formula & space group & system & theory & theoretical energy band gap [eV] & experiment \\
\hline
CuFeSe2 (copper iron selenide) & P-42m & - & r2SCANh & 1.43 & - \\
rock salt cesium hydride & - & - & PBE0 & 3.97 & band gap 4.4 eV (at zero pressure) \\
YNiSb & F-43m & on the r2SCAN structure & PBEsol with its own U and V & 0.20 & - \\
Cs5P5Se12 & P-4 & - & r2SCANh & 2.36 & optical gap 2.17 eV (approximate absorption edge) \\
Cu2MgSiS4 & Pmn2_1 & - & HSE06+D3 & 3.25 & band gap 3.2 eV (powder, UV/Vis/NIR diffuse reflectance) \\
Cs2CuNbSe4 & Fddd & lattice parameters and atomic positions from r2SCAN+rVV10 & DD-RSH-CAM with spin-orbit coupling & 3.37 & - \\
orthorhombic SiP & Cmc21 & - & r2SCAN & 1.68 & band gap 1.71 eV \\
CaWO4 & I41/a & - & HSEsol & 5.78 & - \\